r2SCAN+U gives monoclinic strontium ferrate(IV) (space group C2/m, #12) a formation energy of -2.2 eV/atom. HSE06 predicts that rhombohedral CdXe₂Br₂ (space group R-3m, #166) has a computed band gap of 4.5 eV. PET-OMat, harmonic (on a structure that the potential relaxed and DFT didn't) gives Ba2CuReO6 (space group Imm2) a lowest optical phonon at Γ (negative if imaginary) by a learned potential of 31 cm⁻¹, a highest phonon at Γ without the LO shift by a learned potential of 737 cm⁻¹, a lowest phonon among the waves that double the cell (negative if imaginary) by a learned potential of 44 cm⁻¹, a most imaginary phonon (negative, or 0 if there is none) by a learned potential of 0 cm⁻¹, a top of the phonon spectrum by a learned potential of 741 cm⁻¹ and a mean phonon frequency by a learned potential of 263 cm⁻¹. r2SCANh predicts that Li3NbS4 (space group I-42m) has a net magnetic moment of 0.0 μB/atom. r2SCAN+rVV10 gives orthorhombic cesium gold bromide (Cs₃AuBr₂) (space group Immm, #71) a formation energy of -1.4 eV/atom. r2SCAN predicts that orthorhombic CuLi₄NBr₂ (space group Immm, #71) has a shear modulus of 21 GPa and a Young's modulus of 52 GPa. r2SCAN predicts that tetragonal lead mercury fluoride (PbHgF₄) (space group P4/mmm, #123) has a density of 8.57 g/cm³, an energy above competing phases of -2 meV/atom and a cohesive energy of 3.22 eV/atom. r2SCAN+rVV10 predicts that rhombohedral cesium barium sulfide (Cs₂BaS₂) (space group R-3m, #166) has a computed band gap of 2.3 eV. r2SCAN predicts that LiOH·H2O (space group C2/m) has a formation energy of -1.4 eV/atom. In the lab, LiOH·H2O (C2/m) shows a formation enthalpy of -188.77 kcal/mol for LiOH(H2O), or -1.3643 eV/atom (single crystal, 298 K). r2SCAN gives triclinic AuGd₃O₄F₂ (space group P-1, #2) a largest atomic moment of 6.86 μB, a magnetisation of 0.00 T and a lead of parallel spins over the best other order of -2.6 meV per magnetic atom. r2SCAN gives tetragonal gadolinium chromium silicide (GdCr₂Si₂) (space group I4/mmm, #139) a volume of 17 Å³/atom. PBE predicts that Nb2Mn3Ir5 (space group P4/m) has a volume of 15 Å³/atom. r2SCAN predicts that rhombohedral Y₂CS (space group R-3m, #166) has a computed least direct gap of 0.37 eV. r2SCAN gives hexagonal sodium zinc oxide (Na₂Zn₆O₇) (space group P-6, #174) a density of 4.72 g/cm³, an energy above competing phases of 150 meV/atom and a cohesive energy of 3.52 eV/atom. r2SCAN gives rhombohedral NbScOS₂ (space group R-3m, #166) a formation energy of -2.3 eV/atom. r2SCAN+rVV10 gives orthorhombic Te₂SO₇ (space group Pmn2₁, #31) a volume of 14 Å³/atom. When it is measured, the volume is 14.33 Å³/atom (diffraction).